According to r2SCAN, GaN: GaN with 1 Al and 2 H added, and 1 Ga removed, in charge state +2, structure 63a261 has an energy change from the start of -0.23 eV.
At the r²SCAN+rVV10 level, cubic YPd3S4(211) in Pm-3n shows a surface energy σ of 1.0 J/m2.
According to a hydrogen-like model (on r²SCAN's band mass), F on the O site in rhombohedral Ga3AlO6 in R3 (remark: a hydrogen-like estimate) has a HSE06 donor transition level of the dopant below the conduction-band minimum of 0.02 eV and a HSE06-calculated depth ΔE of the deepest defect level from the closer of Ec and Ev of 0.02 eV.
At the DFT code (r²SCAN) level, 10^20.6 cm⁻³ Nb-doped MoSe2 from growth at 800 °C and anion share 0.3 shows a log₁₀ of the free-hole density nh in cm⁻³ of 20.60, an acceptor level EA of 0.0840 eV and a μ − μ_sat of -0.0881 eV.
According to VASP (PBEsol), C-doped InAs–47% GaAs (doping level 10^16.1 cm⁻³) annealed at 400 °C after growth at 650 °C in 10^−1 bar of hydrogen at anion share 0.2 has a log₁₀ of the free-hole density nh in cm⁻³ of 18.05, a log10 of the compensating charge density in cm⁻³ of 12.97, a log10 of the solubility limit in cm⁻³ of 10.01 and a μ − μ_sat of 1.12 eV.
According to r²SCAN+rVV10, monoclinic Sr2InN in Pm has a largest atomic magnetic moment of 0.03 μ_B, a saturation magnetic polarisation Js of 0.02 T and a magnitude of the spin polarisation of the Fermi-level density of states of 11 %.
According to our DFT code (r²SCAN), (Na, Be) co-doped ZnSe–40% ZnS (10^17.7 cm⁻³ Na, 10^16 cm⁻³ Be) grown at 875 °C and anion share 0.9 has a log₁₀ of the free-hole density nh in cm⁻³ of 17.46, an acceptor level EA of 0.105 eV and a μ − μ_sat of -0.241 eV.
According to r2SCAN, Ca3AlP3 in Pnma has a magnetization M of 0.0 μ_B/atom.
At the the learned potential PET-MAD, at its own relaxed structure and not DFT's level, cubic La2Mg3Pd in P4332 shows a volume after relaxation with a machine learning potential of 24.75 Å^3/atom, a formation energy from a machine learning potential at its own optimized geometries of -0.312 eV/atom and an energy relative to competing phases from a machine-learning potential at its own optimized geometries of 110 meV per atom.
According to r²SCAN+rVV10, monoclinic HfSiS4 in C2/m has a density ρ of 4.09 g/cm3, an E_compound − E_competing phases of 64 meV per atom and an atomization energy per atom of 5.18 eV/atom.
At the r2SCAN level, monoclinic BaScPt2 in P21/m shows a formation enthalpy of -1.0 eV/atom.
According to r2SCAN, monoclinic BaSrSi2O6 in P21 has a magnetization M of 0.0 μ_B/atom.
According to r²SCAN+rVV10, orthorhombic ReO3Br(010) in Pmn21 has an ionisation energy I at the semilocal level of 7.79 eV and an electron affinity at the semilocal level of 6.44 eV.
At the HSE06 level, orthorhombic CsYCdSe3 in Cmcm shows a calculated minimum direct band gap of 3.11 eV. When CsYCdSe3 (Cmcm) is measured, the optical gap is 2.54 eV (for light along the 11.1 Å axis, at an unstated temperature, by optical absorption, on a single crystal).
At the HSE06 level, monoclinic TlPb2BrCl6 in C2/m shows a calculated minimum direct band gap of 2.49 eV.
According to HSE06, trigonal ZnGa2ZrN4 in P3m1 has a formation enthalpy of -0.8 eV/atom.
At the DFT code (LDA, rigid bands) level, the 2% tensile-strained H–Ge1Si2–Br slab with a sheet electron concentration of 25×10¹² cm⁻² shows a Stark-induced change in the band gap of 7 meV, a V_gate of 2.37 V and a capacitance-equivalent thickness (CET) of 1.68 nm.
According to PBE, CsCl-type LuPd has a density ρ of 11.42 g/cm3, an E_compound − E_competing phases of 8 meV per atom, an atomization energy per atom of 4.85 eV/atom and a DOS(EF) of 0.56 per eV per atom.
According to r2SCAN, orthorhombic BaSrAl6 in Pmm2 has a volume of 25 Å^3/atom.
According to r2SCAN, tetragonal GeSiO4 in I41md has a volume of 9 Å^3/atom.
According to r²SCAN+rVV10, tetragonal LaSnI in I4/mmm has a magnetization M of 0.0 μ_B/atom.
At the r2SCAN level, trigonal ScHf2As3Se6(0001) in P-31m shows a surface energy σ of 0.0 J/m2.
According to PBE, a neutral vacant Ti site in tetragonal TiPt3 in I4/mmm (μ_Ti at the Ti-rich limit) has a formation enthalpy of 3.9 eV.
According to LDA, tetragonal LaNiGe2Si in I4mm has a magnetization M of 0.0 μ_B/atom.